crystal & space group & case & method & remark & result & observed \\
\hline
HfNZr & Cmmm & -0.8% equibiaxial strain in (100) & DFT (PBE) & - & mean atomic volume 16 Å³ per atom & - \\
ReO3-type tungstia & - & +2.4% equibiaxial strain in (001) & r2SCAN meta-GGA & - & theoretical density 6.674 g/cm3; mean nearest-neighbor separation 1.923 angstrom; shortest bond length from W to its first coordination sphere 1.897 angstrom; maximum first-shell bond length around tungsten 1.950 angstrom; εzz (z normal to the (001) plane) -0.354 % & unstrained WO3 (P21/c): density 7.16 g/cm³ \\
layered perovskite La2Li2O10Ti3 & - & - & DFT (PBEsol) & - & computed energy gap 2.1 eV & band gap 3.64 eV (powder) \\
hafnium nickel stannide half-Heusler & - & -1.5% axial strain in the [111] direction & DFT-LDA & - & mean atomic volume 18 Å³ per atom & unstrained HfNiSn (F-43m): volume 18.76 Å³/atom (diffraction) \\
dibismuth tritelluride & - & nanosheet & SCAN & doubtful & hole effective mass (harmonic mean over directions) 0.356 m₀ & - \\
CuGeO2 & Cmc21 & - & rev-vdW-DF2 & - & theoretical density 5.969 g/cm3; mean nearest-neighbor separation 1.935 angstrom; lattice parameter a 3.995 angstrom; unit-cell edge length b 5.107 angstrom; c lattice constant 9.173 angstrom; mean distance between the copper site and the 4 closest atoms 2.113 angstrom & - \\
manganous sulfide & P63/mmc & - & DFT (PBE) & doubtful & DOS within ~0.2 eV of EF 0.331 states/eV per atom & - \\
indium monophosphide & - & (001) biaxial strain, ε∥ = +2.4%, ε⊥ = 0 & DFT (PBEsol) & - & frequency of the lowest Γ-point optical mode (negative values denote imaginary frequencies) 276.8 cm⁻¹ & - \\
HfMoO5 & Pm & +3% axial strain in the [100] direction & PET-OMAD-S+D3(BJ) (machine-learned potential) & - & mean atomic volume 13 Å³ per atom & - \\
FeMnNi5Pt & P4/mmm & -1.5% equibiaxial strain in (100) & vdW-DF-cx & - & net spin moment 1.2 μ_B/atom & - \\
Al2As3In & P3m1 & - & PBE+D3(BJ) & - & mean atomic volume 25 Å³ per atom & - \\
Cu2PtRh & C2/m & - & DFT (PBEsol) & - & mean distance between the rhodium site and the 12 closest atoms 2.636 angstrom & - \\
HfO4Sn & P-4m2 & - & DFT (PBE) & - & lattice parameter a 3.598 angstrom; c lattice constant 5.396 angstrom; theoretical density 8.585 g/cm3; mean nearest-neighbor separation 2.054 angstrom & - \\
Se4SnZr & I-4 & - & DFT (PBEsol) & doubtful & hole effective mass (harmonic mean over directions) 0.640 m₀ & - \\
SiGe & P63/mmc & - & r2SCAN+SOC & doubtful: it includes the strain energy of another functional's geometry & formation energy from the elements 0.5 eV/atom & - \\
ClIn2Sb & R-3m & - & r2SCAN+rVV10 & - & DOS within ~0.2 eV of EF 0.432 states/eV per atom & - \\
C3N3Ru2Ta4 & P-62m & +1.5% equibiaxial strain in (10-10) & DFT (PBEsol) & - & mean atomic volume 11 Å³ per atom & - \\
BaHf2O6Sr & P4/mmm & -1% axial strain in the [110] direction & GLLB-SC & - & electron band mass 0.55 m₀ & - \\
AgNaO & I4/mmm & +2% axial strain in the [001] direction & DFT (PBE) & - & strain energy 1.142 meV/atom; uniaxial normal stress (compression negative) 1.122 GPa & - \\
Al3As2P & P3m1 & - & HSE06@PBE & - & computed lowest direct band-gap energy E_dir 2.965 eV & - \\
N8Si6Sr & Imm2 & -4.5% axial strain in the [001] direction & r2SCAN meta-GGA & - & maximum first-shell bond length around silicon 1.754 angstrom; mean strain normal to the load axis 0.894 % & - \\
B4CrGd & Pbam & - & PBE+U & - & computed band gap on the k-point mesh, which may exceed the true gap (0 if below 0.1 eV) 0.00 eV & - \\
hexagonal lanthanum sesquioxide & - & - & PET-OMAD-S (machine-learned potential) & doubtful: it relaxed to a cell whose proportions differ from the given one's by over 8% & mean atomic volume 16 Å³ per atom & La2O3 (Ia-3): volume 18.62 Å³/atom (diffraction) \\
Hg3SeTe2 & P-3m1 & - & optB88-vdW & - & frequency of the lowest Γ-point optical mode (negative values denote imaginary frequencies) 10.87 cm⁻¹ & - \\